Calculated properties

- ordered Sn0.75Ge0.25O2 (Pmmm, No. 47), -1% biaxial strain in the (001) plane: GGA-PBEsol average volume per atom 11.4 Å³ per atom
- PbTiO3, sheet: r2SCAN+rVV10 (remark: doubtful) E_vac − E_CBM 1.88 eV
- NaCsO8I2 (R-3m, No. 166): GGA-PBEsol Hill shear modulus 6.22 GPa, E_Hill 16.31 GPa, elastic stiffness constant C11 26.91 GPa, elastic stiffness constant C12 8.93 GPa, elastic stiffness constant C13 6.12 GPa
- Sn2HfGeSi2N8 (Pm), -0.8% biaxial strain in the (001) plane: DFT-LDA distance from germanium to the furthest atom in its first coordination sphere 1.911 Å, out-of-plane strain ε⊥ for the (001) orientation 0.587 %
- CdI2-type HfS2: r2SCAN+D3(BJ)-ATM average volume per atom 22.6 Å³ per atom
- h-BN-type MgO, +1.5% uniaxial strain along [0001]: GGA-PBE unit-cell parameter a 3.504 Å, unit-cell parameter c 4.294 Å, mass density 2.932 g/cc, average distance from each atom to its closest neighbor 2.023 Å, minimum distance from Mg to its nearest neighbors 2.023 Å, distance from magnesium to the furthest atom in its first coordination sphere 2.147 Å; vs lab value: unstrained MgO (magnesia, Fm-3m): density = 3.58 g/cm³
- ordered AlTe0.5S0.5 (R-3m, No. 166): r2SCAN meta-GGA mass density 4.237 g/cc, average distance from each atom to its closest neighbor 2.711 Å, unit-cell parameter a 3.930 Å, unit-cell parameter c 18.77 Å, ⟨dNN⟩ (Al site, 6-fold coordination) 2.760 Å
- TaTiBa2O6 (P4/mmm, No. 123): SevenNet-l3i5 (machine-learned potential) elastic stiffness constant C44 85.71 GPa, Poisson's ratio (Voigt–Reuss–Hill average) 0.257, vL (polycrystal) 6.116 km/s, polycrystalline transverse sound velocity 3.497 km/s, θD from elastic constants 482.9 K
- D03 GaMn3, +1.5% uniaxial strain along [110]: GGA-PBE DOS near EF (about ±0.2 eV) 0.911 states/eV per atom, mean magnitude of the group velocity on the Fermi surface 1.643 10⁵ m/s, maximum site-projected spin moment 2.697 μB; vs lab value: unstrained GaMn3 (I4/mmm): ordered moment = 2 μB (powder, for Mn, neutron diffraction)
- PdCo (P-6m2, No. 187), +1.2% uniaxial strain along [11-20]: PET-OMat-S (machine-learned potential) strain-induced change in total energy 1.109 meV/atom, applied uniaxial stress (σ > 0 for tension) 2.223 GPa
- PdNiSi2 (P21/m, No. 11): GGA-PBE DOS near EF (about ±0.2 eV) 0.325 states/eV per atom
- Ga2B2N3As (P-6m2, No. 187): rev-vdW-DF2 E_f 0.27 eV atom⁻¹
- PtPdNi2Si4 (Pm), +2.25% uniaxial strain along [010]: GGA-PBEsol average volume per atom 13.3 Å³ per atom
- ScYN2 (P4/mmm, No. 123): GGA-PBE E_f -1.74 eV atom⁻¹
- Ca2Cr2O5 (Pbam), -1% biaxial strain in the (001) plane: r2SCAN meta-GGA (remark: not the ground state) magnetic moment per atom 0.67 μB/atom
- W3MoS3Se5 (Cm): PBE+D3(BJ) unit-cell parameter a 25.72 Å, b-axis lattice constant 3.231 Å, unit-cell parameter c 5.595 Å, mass density 8.332 g/cc, average distance from each atom to its closest neighbor 2.460 Å, angle β between the conventional lattice vectors a and c 102.6 °
- ordered Sc0.75In0.25N (R-3m, No. 166): GGA-PBE elastic stiffness constant C13 89.38 GPa, elastic stiffness constant C33 378.1 GPa, elastic stiffness constant C44 102.2 GPa, Poisson's ratio (Voigt–Reuss–Hill average) 0.233, vL (polycrystal) 8.146 km/s, polycrystalline transverse sound velocity 4.807 km/s
- CeIr2Ga2 (I4/mmm): GGA-PBEsol average volume per atom 17.7 Å³ per atom
- Ba8P4OH2 (I4/mmm, No. 139): GGA-PBEsol minimum optical phonon frequency ω_min at the Γ point (imaginary modes negative) -169.0 1/cm
- ordered MoS0.5Se1.5, ultrathin sheet: optB86b-vdW (remark: doubtful) E_vac − E_CBM 4.35 eV
- SnCd2GeAs4 (I-4, No. 82): GGA-PBEsol E_f -0.07 eV atom⁻¹
- Sc2BiLaO6 (R32, No. 155): RPBE direction-averaged hole mass mh (harmonic mean) 3.759 m₀
- TiGe (Fm-3m, No. 225): r2SCAN meta-GGA K0 118 GPa
- sigma-Ta2Al (P42/mnm), at 2.5 GPa: PET-OMAD-S (machine-learned potential) average volume per atom 16.5 Å³ per atom
- SrSc2B2O7 (R32): GGA-PBE average volume per atom 16.8 Å³ per atom
- NbWO4 (Pmn21): r2SCAN meta-GGA distance from oxygen to the furthest atom in its first coordination sphere 2.076 Å
- Ti2LaNaS6 (P4/mmm, No. 123): GGA-PBE DOS near EF (about ±0.2 eV) 0.215 states/eV per atom
- ordered Zr0.25Ti0.75O2 (C222, No. 21), -1.5% uniaxial strain along [001]: GFN1-xTB (tight binding) average volume per atom 10.8 Å³ per atom
- w-BN (P63mc), -3% uniaxial strain along [0001]: HSE06@PBE theoretical minimum direct band gap 10.02 eV; vs lab value: BN (hexagonal (h-BN), P63/mmc): smallest direct gap = 6.4 eV (film, 300 K, photocurrent spectroscopy)
- ordered W0.5Mo0.5Se2 (P-6m2, No. 187): GGA-PBE (remark: doubtful: it includes the strain energy of another functional's geometry) E_f -0.58 eV atom⁻¹
- Mg4SSeTe2 (P-42m, No. 111), +1% biaxial strain in the (001) plane: SCAN theoretical Eg 2.33 eV
- InSb (P4/mmm, No. 123): GGA-PBE average volume per atom 28.1 Å³ per atom; vs lab value: InSb (F-43m): volume = 33.98 Å³/atom (diffraction)